DFT results

With r2SCAN meta-GGA, we obtain for Th5Sb3 (P63/mcm, #193) (at 2 GPa) a calculated E_gap of 0.00 eV.

With WC, we obtain for AlGa2N3 (P3m1, #156) (P3m1 order with 17% unlike pairs) an energy per atom referenced to the P3m1-ordered phase with 33% unlike pairs of 0.057 meV/atom.

Calculations on ZrTi2NbSi8 (Amm2) with DFT (PBE) yield a density of states within about 0.4 eV of the Fermi energy of 0.353 states/eV per atom.

Calculations on CdCl2 (R-3m, #166) (+1.5% biaxial strain in the (0001) plane) with GW (G₀W₀@PBE) yield a calculated E_gap of 5.27 eV. Experiment gives unstrained CdCl2 (R-3m) a band gap of 6.4 eV (single crystal, near-normal-incidence reflectance).